Calculated properties

At the DFT-LDA level, ordered Ta<sub>0.5</sub>Nb<sub>0.5</sub>C (P-6m2, hexagonal) (+0.8% (0001) biaxial strain) shows a volume of 13 Å³ per atom.

According to PBE+D4, InGa<sub>4</sub>Al<sub>3</sub>Sb<sub>8</sub> (R3m, rhombohedral) (under 4 GPa) has a volume of 28 Å³ per atom.

Experiment gives unstrained GaN (P63mc) a volume of 11.52 Å³/atom (diffraction). According to GFN1-xTB (tight binding), zinc blende gallium nitride (+2% (110) biaxial strain) has a volume of 13 Å³ per atom.

According to GGA-PBEsol, Fe<sub>2</sub>GeS<sub>2</sub>Se (Pc, monoclinic) has a volume of 14 Å³ per atom.

Measurements on MnRuAs (P-62m) find a volume of 14.76 Å³/atom (diffraction). At the GGA-PBEsol level, MnRuAs (P-62m, hexagonal) shows a volume of 14 Å³ per atom.

According to GGA-PBEsol, Hf<sub>4</sub>Zr<sub>2</sub>CN<sub>5</sub> (Cm, monoclinic) has a volume of 12 Å³ per atom.

At the GGA-PBEsol level, HgZn<sub>3</sub>S<sub>2</sub>Se<sub>2</sub> (Cm, monoclinic) (ε_[100] = -1.5%, uniaxial) shows a volume of 22 Å³ per atom.

According to GGA-PBE, PdPtSi<sub>2</sub> (Pmc2<sub>1</sub>, orthorhombic) has a volume of 15 Å³ per atom.

At the MACE-MPA-0 (machine-learned potential) level, BaCaNb<sub>2</sub>O<sub>6</sub> (P4/mmm, tetragonal) shows a volume of 14 Å³ per atom.

At the GGA-PBE level, InGa<sub>2</sub>N<sub>3</sub> (Cm, monoclinic) (-1% (100) biaxial strain) shows a volume of 13 Å³ per atom.

At the GGA-PBEsol level, Na<sub>4</sub>CuPdF<sub>8</sub> (P-1, triclinic) (+0.8% (100) biaxial strain) shows a volume of 13 Å³ per atom.

According to PET-OMAD-S (machine-learned potential), ordered Ge<sub>0.1875</sub>Si<sub>0.8125</sub> (Cm, monoclinic) (+0.8% (001) biaxial strain) has a volume of 21 Å³ per atom.

According to r2SCAN meta-GGA, PZT 50/50 (Pb<sub>2</sub>ZrTiO<sub>6</sub>) (P4/mmm, tetragonal) (starting from the P4/mmm structure) has a volume of 13 Å³ per atom.

At the DFT-LDA level, MgZn2O3 (P3m1) (P3m1 order with 33% unlike pairs) shows a volume of 12 Å³ per atom.

According to GGA-PBE, GaBAs<sub>2</sub> (R3m, rhombohedral) (under 3 GPa) has a volume of 18 Å³ per atom.

At the GGA-PBEsol level, Hf4CoIr3Sb4 (P-43m) (-1.5% uniaxial strain along [111]) shows a volume of 20 Å³ per atom.

According to PBE+D3(BJ), HfSnS<sub>4</sub> (C2/m, monoclinic) (ε_[001] = -1.2%, uniaxial) has a volume of 22 Å³ per atom.

When C (P63/mmc) is measured, the volume is 5.66 Å³/atom (diffraction). At the GGA-PBE level, hexagonal diamond (carbon) shows a volume of 6 Å³ per atom.

According to LAK, BaPbPBr (Pmm2, orthorhombic) has a volume of 46 Å³ per atom.

Experimentally, unstrained BaCl2 (Fm-3m) has a volume of 32.95 Å³/atom (diffraction). According to GGA-PBEsol, hexagonal barium chloride (ε_[0001] = -2%, uniaxial) has a volume of 28 Å³ per atom.

At the SevenNet-0 (machine-learned potential) level, Cu<sub>2</sub>ScAlO<sub>4</sub> (P2/m, monoclinic) shows a volume of 12 Å³ per atom.

According to SevenNet-0 (machine-learned potential), Ca<sub>3</sub>FeN<sub>3</sub> (P6<sub>3</sub>/m, hexagonal) (-0.5% (0001) biaxial strain) has a volume of 16 Å³ per atom.

According to MACE-MPA-0 (machine-learned potential), TlInAs<sub>2</sub> (P4/mmm, tetragonal) has a volume of 26 Å³ per atom.

At the r2SCAN meta-GGA level, AlBSb2 (P-4m2) shows a volume of 24 Å³ per atom.